compound	symmetry	case	functional	remark	result	measured
Zr$_{3}$Sr$_{2}$BaO$_{9}$	No. 123	-	r2SCAN	-	formation energy -3.62 eV per atom	-
delafossite RhCuO$_{2}$	No. 166	+0.8% uniaxial deformation along [1$\bar{1}$00]	PBEsol	-	energy relative to the unstrained cell 0.271 meV/atom; uniaxial stress, positive in tension 1.162 GPa	-
nitratine (NaNO3)	R-3c	-	PBEsol	without LO-TO splitting	highest zone-center phonon frequency 1413 cm⁻¹	NaNO3 (R-3c): highest zone-centre phonon = 1384 cm⁻¹ (powder, film, micro-Raman)
Ti$_{3}$SiO$_{8}$	No. 10	-	PW91	-	calculated smallest direct gap 1.564 eV	-